DFT results

roquesite (copper indium sulfide) | DFT-r2SCAN | cell volume per atom 21.2 Å³/atom; vs experiment: volume = 21.20 Å³/atom (diffraction)
stannite-type Cu2ZnSiTe4, Tb substitutional on Cu, in the growth environment that most promotes this defect | r²SCAN+rVV10 with HSE06 band edges (remark: further charges may be stable) | defect formation energy ΔH$_D$,q (q = +2, E$_F$ = E$_V$) 2.04 eV | defect formation energy ΔH$_D$,q (q = +1, E$_F$ = E$_V$) 2.50 eV | defect formation energy ΔH$_D$,q (q = 0, E$_F$ = E$_V$) 3.06 eV
hexagonal tungsten disilicide [P6$_2$22], $\mathrm{Sb_{Si}}$ defect | r²SCAN with HSE06 band edges | transition level ε(+1/0) measured from the VBM 0.44 eV | transition level ε(+1/0) measured down from the CBM 0.00 eV
molybdenite (molybdenum disulphide) [P6$_3$/mmc], nearest-neighbor $\mathrm{Va_{S}}$–$\mathrm{H_{i}}$ pair | DFT-HSE06 | binding energy (positive means attraction) for Fermi energy at the valence band edge 1.23 eV | binding energy (positive means attraction) for Fermi energy at mid-gap 1.86 eV | binding energy (positive means attraction) for Fermi energy at the conduction band edge 1.88 eV | binding energy (positive means attraction) for neutral pair from neutral constituents 2.04 eV
tetragonal La$_2$Cu$_2$O$_2$TeS [P4mm], $\mathrm{Mn_{Cu}}$ defect | r²SCAN with HSE06 band edges | transition level ε(+1/0) measured from the VBM 1.59 eV | transition level ε(+1/0) measured down from the CBM 0.72 eV | transition level ε(0/−1) measured from the VBM 1.99 eV | transition level ε(0/−1) measured down from the CBM 0.31 eV
wurtzite indium(III) nitride | r²SCAN with HSE06 band edges | p-type pinning energy E$_{pin}$(p) − E$_{VBM}$ 0.07 eV | depth of the n-type pinning level below E$_C$ -2.86 eV
(0001)-oriented rhombohedral Li$_3$Ga$_2$ surface [R-3m], a half layer of Li termination above Li and Ga | DFT-r2SCAN | directionally averaged tensile surface stress 0.6 N/m
(110)-oriented antifluorite rubidium selenide surface, Rb$_2$Se termination above Rb$_2$Se, from the bulk band edges | r²SCAN+rVV10 | E$_{vac}$ − E$_{VBM}$ 3.76 eV